Calculated properties

Q: What does PET-MAD-S 1.6+D3(BJ) (machine-learned potential) give for CdHg3Se2Te2 in Cmm2?
A: The formation energy per atom is -0.3 eV per atom.

Q: What does AM05 give for MnPdPtNi in Pmmm?
A: The formation energy per atom is -0.2 eV per atom.

Q: What does LDA give for NbMo₃ in P2₁/m (remark: doubtful: it includes the strain energy of another functional's geometry)?
A: The formation energy per atom is 0.3 eV per atom.

Q: What does GGA-PBEsol give for Ru₂CoAl₃ in Cmmm?
A: The formation energy per atom is -0.6 eV per atom.

Q: What does r²SCAN+rVV10 give for MnPt₂Co₃ in C2/m?
A: The formation energy per atom is -0.2 eV per atom.

Task: estimate the HSE result for WSn₂S₅Se in P3m1 (remark: doubtful: it includes the strain energy of another functional's geometry).
Answer: formation energy per atom -0.3 eV per atom

Task: estimate the WC result for TiBiO₃ in Pm3̄m (remark: doubtful: it includes the strain energy of another functional's geometry).
Answer: formation energy per atom -2.1 eV per atom

Task: estimate the MACE-MPA-0 (machine-learned potential) result for NiHf in R3̄m.
Answer: formation energy per atom -0.1 eV per atom
Experiment gives NiHf (Cmcm) a formation enthalpy of -0.5006 eV/atom (298 K, direct synthesis calorimetry).

Task: estimate the GGA-PBEsol result for AgSnGe2Te4 in P2/m.
Answer: formation energy per atom -0.1 eV per atom

Q: What does r²SCAN give for FeNi₇B₄ in Cmm2?
A: The formation energy per atom is -0.3 eV per atom.

Q: What does PBEsol+D3(BJ) give for MgIn₂P₂ in P6₃/mmc?
A: The formation energy per atom is -0.3 eV per atom.

Task: estimate the GGA-PBEsol result for HfAuSi₂ in P4/nmm.
Answer: formation energy per atom -0.4 eV per atom

Task: estimate the GGA-PBEsol result for IrSi in Pmmn.
Answer: formation energy per atom -0.6 eV per atom
Experimentally, IrSi (Pnma) has a formation enthalpy of -128.8 kJ/mol, or -0.6675 eV/atom (powder, high-temperature direct synthesis calorimetry).

Task: estimate the HSE result for Pb₂AgCuS₂F₂ in P4̄m2.
Answer: formation energy per atom -1.1 eV per atom

Q: What does AM05 give for Co₂PtSiGe in Amm2 (remark: doubtful: it includes the strain energy of another functional's geometry)?
A: The formation energy per atom is -0.2 eV per atom.

Q: What does optB88-vdW give for Sn₇Ge₄Si in P3m1 (remark: doubtful: it includes the strain energy of another functional's geometry)?
A: The formation energy per atom is 0.1 eV per atom.

Q: What does r²SCAN give for CuSi in Immm?
A: The formation energy per atom is 0.1 eV per atom.

Task: estimate the LDA result for ordered Sc₂S₁.₅Te₁.₅ in Cm (remark: doubtful: it includes the strain energy of another functional's geometry).
Answer: formation energy per atom -1.6 eV per atom

Q: What does RPA@r²SCAN give for ZnSnSe in P3m1?
A: The formation energy per atom is -0.2 eV per atom.

Task: estimate the GGA-PBEsol result for Rb₂CdPbTe₄ in P4/nbm.
Answer: formation energy per atom -0.5 eV per atom

Task: estimate the LDA result for Nb2Ru5Ni in Pmmm (remark: doubtful: it includes the strain energy of another functional's geometry).
Answer: formation energy per atom -0.2 eV per atom

Q: What does HSE give for Mg₄Zn₂STe₅ in P3m1?
A: The formation energy per atom is -0.8 eV per atom.

Task: estimate the r²SCAN+D3(BJ) result for C₄H₃P₃ in Pc.
Answer: formation energy per atom 0.4 eV per atom

Q: What does LDA give for Zn₂Ga₃AlO₈ in R3̄m (remark: doubtful: it includes the strain energy of another functional's geometry)?
A: The formation energy per atom is -2.3 eV per atom.